DFT results

With AM05, we obtain for a neutral In vacancy in ScInCS (P3m1) (36-atom cell, from the pure elements) (remark: doubtful: it includes the strain energy of another functional's geometry) a formation energy of 3.9 eV. With DFT-PBEsol, we obtain for nickel tungsten oxide (P2/c) (remark: not the ground state) a volume of 10 Å³ per atom. In the lab, it shows a volume of 10.65 Å³/atom (diffraction). Calculations on a Si₂CN₄(100) slab (Aea2) (8.3-Å-thick slab) with DFT (LDA) (remark: doubtful: it includes the strain energy of another functional's geometry) yield a surface energy of 1.5 J/m². With DFT (LDA), we obtain for Sn₃GeSi₈ (C2) (remark: doubtful: it relaxed to a cell whose proportions differ from the given one's by over 8%) a hole mass (harmonic mean over directions) of 0.175 m_e and an energy of mixing from GeSi2 and SnSi2 in the I-4m2 structure of 7.251 meV/atom. Calculations on an ordered Sc₀.₅In₀.₅N(112̄0) slab (R3̄m) (11.5-Å-thick slab) with DFT (LDA) yield an ionization energy of 4.2 eV. With DFT-PBEsol, we obtain for ordered Al₀.₅Ga₀.₅Sb (Cm) a formation energy of -0.1 eV per atom. With DFT-PBE, we obtain for La₂AsN (P4/mmm) a density of 6.163 g/cm³, a mean distance to the nearest neighbour of 2.907 Å, a mean distance from N to its 6 nearest neighbours of 2.912 Å and a mean distance from As to its 6 nearest neighbours of 2.912 Å. With DFT-PBEsol, we obtain for wakefieldite (yttrium vanadate) a lattice constant a of 7.108 Å, a lattice constant c of 6.246 Å, a density of 4.290 g/cm³, a mean distance to the nearest neighbour of 1.806 Å and a mean distance from V to its 4 nearest neighbours of 1.710 Å. When YVO4 (I41/amd) is measured, a = 7.144 Å (tetragonal) and the density is 4.22 g/cm³ (298 K). With DFT-PBE, we obtain for an YAlSi(110) slab (Cmcm) (3.7-Å-thick slab) a density of states within about 0.2 eV of the Fermi level of 0.814 states/eV per atom. With DFT-PBE, we obtain for Si_C in a sheet of carbon (5.56% Si doping) a height between the outermost atoms of 0.976 Å, a mean distance from the doped site to its 3 nearest neighbours of 1.748 Å and a change in area per atom of 4.028 %. With PET-OMat-S (machine-learned potential), we obtain for the (001) surface of NbSeBr (F-43m) (5.2 Å film) a surface energy of 0.1 J/m². With optB86b-vdW, we obtain for a neutral Cu interstitial in TlInS2-II (R-3m) (28-atom cell) a computed widest gap near the Fermi level of 0.345 eV and a computed gap between filled and empty levels of 0.000 eV. As measured, undoped TlInS2 (C2/c) has a band gap of 2.2 eV (indirect).